DFT results

- In2AuLa3Mg3 in P31m, neutral In vacancy, 27-site supercell: AM05 near-Fermi-level density of states (DOS, window half-width ≈ 0.4 eV) 0.854 states/eV per atom
- RhIr3La2Ge4 in P-4m2, neutral H interstitial, 30-site supercell: DFT-r2SCAN near-Fermi-level density of states (DOS, window half-width ≈ 0.4 eV) 0.499 states/eV per atom
- AlZr2Sc in P4/mmm, neutral Zr vacancy, 32-site supercell: DFT-PBEsol near-Fermi-level density of states (DOS, window half-width ≈ 0.4 eV) 0.996 states/eV per atom
- ordered Ta0.875Nb0.125 in I4/mmm, Zr on the Ta site (site 1 of 3), 14.3% Zr-doped: DFT-HSE06 near-Fermi-level density of states (DOS, window half-width ≈ 0.4 eV) 1.156 states/eV per atom
- MnPt3Al2 in P4/mmm, Co substituting for Pt (next to 8 Al and 4 Pt), 1 in 12: DFT-PBEsol near-Fermi-level density of states (DOS, window half-width ≈ 0.4 eV) 0.335 states/eV per atom, net spin magnetization integrated over the cell 0.000 μB, largest single-site spin moment (m_max) 3.696 μB
- Ru2Zr3Si4 in C2/m: DFT-PBEsol near-Fermi-level density of states (DOS, window half-width ≈ 0.4 eV) 0.507 states/eV per atom
- Pd3Mg4 in R-3, neutral Mg vacancy (next to 7 Mg and 7 Pd), 28-site supercell: DFT-PBEsol (remark: doubtful: a label or description may not fit the structure that was computed) near-Fermi-level density of states (DOS, window half-width ≈ 0.4 eV) 0.396 states/eV per atom
- AlFeCo2 in Fm-3m: DFT-PBEsol near-Fermi-level density of states (DOS, window half-width ≈ 0.4 eV) 0.443 states/eV per atom, near-EF spin polarization -1.82 %, largest single-site spin moment (m_max) 2.696 μB; vs experiment: CoFe0.5Al0.5 (Pm-3m): ordered moment = 2.68 μB (film, 10 nm, for Fe, 300 K, XMCD sum rules)
- NbNi14Zn in P4/mmm, Ru substituting for Ni (site 4 of 5), 1 in 28: DFT-PBEsol near-Fermi-level density of states (DOS, window half-width ≈ 0.4 eV) 1.380 states/eV per atom, near-EF spin polarization -37.79 %, net spin magnetization integrated over the cell 10.72 μB, largest single-site spin moment (m_max) 0.705 μB
- Ga2Co3Ca in P6/mmm: DFT-PBEsol near-Fermi-level density of states (DOS, window half-width ≈ 0.4 eV) 1.098 states/eV per atom, near-EF spin polarization -53.94 %, largest single-site spin moment (m_max) 0.835 μB
- AlNiPd4P in P4/mmm: DFT-PBEsol near-Fermi-level density of states (DOS, window half-width ≈ 0.4 eV) 0.248 states/eV per atom
- Al4Ni2Mn in R-3m, neutral Mn vacancy, 28-site supercell: DFT-r2SCAN near-Fermi-level density of states (DOS, window half-width ≈ 0.4 eV) 0.320 states/eV per atom, near-EF spin polarization 2.36 %, net spin magnetization integrated over the cell 9.054 μB, largest single-site spin moment (m_max) 3.241 μB
- Mo3NbS3Se5 in Cm, Bi on the S site (next to 2 Mo and 1 Nb), substituted fraction x = 1/6: r²SCAN+D3(BJ) (remark: doubtful: the average over energy may be far from the value at the Fermi level itself, and can even change the other way) near-Fermi-level density of states (DOS, window half-width ≈ 0.4 eV) 0.255 states/eV per atom
- InSr5Ge2 in Fmmm, Pb on the In site, substituted fraction x = 1/4: OFR2 near-Fermi-level density of states (DOS, window half-width ≈ 0.4 eV) 0.704 states/eV per atom
- GaPdZr2 in P4/mmm: r²SCAN-L near-Fermi-level density of states (DOS, window half-width ≈ 0.4 eV) 0.783 states/eV per atom
- TiAl2 in I41/amd, Sn substituting for Ti, 1 in 8: optB88-vdW near-Fermi-level density of states (DOS, window half-width ≈ 0.4 eV) 0.525 states/eV per atom
- NiLiK2F6 in Fm-3m, Cs on the K site, substituted fraction x = 1/6: DFT-PBEsol (remark: doubtful) near-Fermi-level density of states (DOS, window half-width ≈ 0.4 eV) 0.255 states/eV per atom, near-EF spin polarization 82.76 %, net spin magnetization integrated over the cell 3 μB
- AlNi2V in P4/mmm, neutral Al-on-Ni antisite, 32-site supercell: DFT-PBEsol near-Fermi-level density of states (DOS, window half-width ≈ 0.4 eV) 0.875 states/eV per atom
- Pd3MoHf4 in P4/mmm, neutral Mo-on-Hf antisite (8-fold site), 32-site supercell: DFT-r2SCAN near-Fermi-level density of states (DOS, window half-width ≈ 0.4 eV) 0.796 states/eV per atom
- TaHfSc2C4 in P2/m, neutral Sc vacancy (site 1 of 2), 32-site supercell: AM05 near-Fermi-level density of states (DOS, window half-width ≈ 0.4 eV) 0.396 states/eV per atom
- Ga2Ag3Sc2 in C2/m, Hg on the Ga site, substituted fraction x = 1/8: DFT-HSE06 near-Fermi-level density of states (DOS, window half-width ≈ 0.4 eV) 0.459 states/eV per atom
- V3Co in Pm-3n: optB88-vdW (remark: doubtful: the average over energy may be far from the value at the Fermi level itself, and can even change the other way) near-Fermi-level density of states (DOS, window half-width ≈ 0.4 eV) 1.095 states/eV per atom
- D019 InTi3 in P63/mmc, Ta on the Ti site, substituted fraction x = 1/18: HISS near-Fermi-level density of states (DOS, window half-width ≈ 0.4 eV) 0.593 states/eV per atom
- SnSc3O in Pm-3m, C on the O site, substituted fraction x = 1/8: DFT (LDA) near-Fermi-level density of states (DOS, window half-width ≈ 0.4 eV) 0.832 states/eV per atom
- L12 Pt3Co, Sn on the Co site, substituted fraction x = 1/8: BEEF-vdW near-Fermi-level density of states (DOS, window half-width ≈ 0.4 eV) 1.231 states/eV per atom, near-EF spin polarization -40.47 %, net spin magnetization integrated over the cell 21.06 μB, largest single-site spin moment (m_max) 2.023 μB
- MoN in P3m1, Co on the Mo site, substituted fraction x = 1/18: DFT-HSE06 near-Fermi-level density of states (DOS, window half-width ≈ 0.4 eV) 0.405 states/eV per atom
- SnSc2Mg in P4/mmm, neutral Sn vacancy, 32-site supercell: DFT-HSE06 near-Fermi-level density of states (DOS, window half-width ≈ 0.4 eV) 0.820 states/eV per atom
- Nb3Mo3PtAl in R3, Hg substituting for Al, 1 in 4: DFT-HSE06 near-Fermi-level density of states (DOS, window half-width ≈ 0.4 eV) 0.757 states/eV per atom
- Pb3Y6GeSi4 in P1: DFT-PBEsol near-Fermi-level density of states (DOS, window half-width ≈ 0.4 eV) 0.470 states/eV per atom, ΔE_mix vs. C2/m Y3Ge2Si2 and C2/m Y3Pb2Si2 14.71 meV atom⁻¹
- SrReSi in P4/nmm: N12 near-Fermi-level density of states (DOS, window half-width ≈ 0.4 eV) 0.824 states/eV per atom
- Al4AgTi3 in P2/m, neutral Ag vacancy, 32-site supercell: BEEF-vdW near-Fermi-level density of states (DOS, window half-width ≈ 0.4 eV) 0.768 states/eV per atom
- Ag6YMg in C2/m, neutral Ag vacancy (next to 8 Ag, 1 Mg and 3 Y), 32-site supercell: EV93 near-Fermi-level density of states (DOS, window half-width ≈ 0.4 eV) 0.413 states/eV per atom